First-principles data

[Tersoff (force field)] carbon [R3̄, No. 148] (remark: doubtful): shear modulus (Hill average) = 357.5 GPa, Young's modulus (Hill average) = 819.2 GPa, energy relative to the P63/mmc structure = 772.0 meV/atom, Poisson's ratio (Hill average) = 0.146, Vickers hardness (empirical estimate) = 53.99 GPa, longitudinal speed of sound in a polycrystal = 15.36 km/s [experiment: C (diamond, Fd-3m): shear modulus 536 GPa (isotropic-solid value), Young's modulus 1100 GPa, Poisson's ratio 0.07 (CVD), Vickers hardness 96 GPa, longitudinal speed of sound 18 km/s (293 K)]
[DFT-PBEsol] O8 Ti2 V1 W1 [C222, No. 21], [010] axis strained uniaxially by +3.6%: longest distance from V to its first shell of neighbours = 1.999 Å, mean transverse strain = -0.807 %
[DFT (LDA)] Fe2Co2Ni [R3m]: magnetic moment = 1.66 μB/atom
[DFT-PBEsol] Ga1 In1 O6 Y2 [P6̄m2, No. 187], 4 GPa: volume = 12.9 Å³/atom
[PBE+U] As1 Ni6 O12 Sb1 [F4̄3m, No. 216]: magnetic moment = 0.50 μB/atom
[DFT-PBEsol] gallium antimonide [Cmcm, No. 63]: formation energy = -0.02 eV/atom [experiment: GaSb (F-43m): formation enthalpy -41.8 kJ/mol (298 K)]
[BKS (force field)] stishovite (SiO2) [P42/mnm]: energy relative to the P3221 structure = -50.71 meV/atom
[PBE+U] Cs1 F10 Fe1 In2 [Pmma, No. 51]: magnetic moment = 0.00 μB/atom
[SevenNet-0+D3(BJ) (machine-learned potential)] titania [P3₂21, No. 154]: volume = 16.8 Å³/atom [experiment: TiO2 (P42/mnm): volume 10.41 Å³/atom (diffraction)]
[DFT-r2SCAN] wurtzite aluminium phosphide [P6₃mc, No. 186]: shear modulus (Hill average) = 49.90 GPa, Young's modulus (Hill average) = 126.4 GPa, elastic constant C11 = 163.8 GPa, elastic constant C12 = 61.62 GPa, elastic constant C13 = 44.01 GPa
[DFT (LDA)] LiBeAs [P63/mmc]: theoretical smallest direct gap = 1.805 eV
[DFT-PBEsol] CaCl2-type calcium bromide [Pnnm, No. 58], [010] axis strained uniaxially by +0.5%: theoretical band gap = 4.48 eV
[PBE+D3] Al3 P2 Sb1 [P3m1, No. 156]: volume = 23.3 Å³/atom
[rev-vdW-DF2] Pb4C3Ge [R3m]: formation energy = 1.25 eV/atom
[WC] HfSiC2 [P3m1] (remark: doubtful): hole mass (harmonic mean over directions) = 1.251 m_e
[PET-OMAD-S (machine-learned potential)] Mg1 O2 Zn1 [R3̄m, No. 166], [11̄00] axis strained uniaxially by +2%: volume = 9.6 Å³/atom
[DFT-PBEsol] zirconium germanate [Cmmm, No. 65]: theoretical band gap = 1.37 eV
[DFT-PBEsol] YNbC2 [R-3m]: density of states at the Fermi level = 0.175 states/eV per atom, mean Fermi velocity = 5.049 10⁵ m/s
[DFT-PBEsol] ruthenium(IV) oxide [P4₂/mnm, No. 136], biaxial ε∥ = -1.2%, (001) plane: lattice constant a = 4.415 Å, lattice constant c = 3.121 Å, density = 7.266 g/cm³, mean distance to the nearest neighbour = 1.919 Å, shortest distance from O to its first shell of neighbours = 1.919 Å, longest distance from O to its first shell of neighbours = 1.970 Å [experiment: unstrained RuO2 (P42/mnm): a = 4.5, c = 3.107 Å; unstrained RuO2 (tetragonal, P42/mnm): density 6.97 g/cm³ (relative density)]
[DFT-r2SCAN] Co1 Mo1 Ni1 Ti1 [F4̄3m, No. 216]: density of states within about 0.2 eV of the Fermi level = 1.301 states/eV per atom, mean Fermi velocity = 1.987 10⁵ m/s
[DFT-PBE] rutile germania [P4₂/mnm, No. 136]: density = 5.934 g/cm³, mean distance to the nearest neighbour = 1.900 Å, lattice constant a = 4.489 Å, lattice constant c = 2.906 Å, mean distance from the Ge site to its 6 nearest neighbours = 1.917 Å [experiment: density 6.28 g/cm³ (rutile, 298 K), a = 4.395, c = 2.859 Å (rutile)]
[DFT-PBEsol] Al1 Ga1 In2 O6 [R3, No. 146] (remark: doubtful): hole mass (harmonic mean over directions) = 1.717 m_e
[DFT-PBEsol] Ge1 O4 Si1 [P4̄2₁m, No. 113], biaxial ε∥ = +1.2%, (100) plane (remark: doubtful): energy relative to the unstrained cell = 3.583 meV/atom
[DFT-r2SCAN] In1 Sb3 Se6, isolated sheet (remark: doubtful): ionization potential = 5.35 eV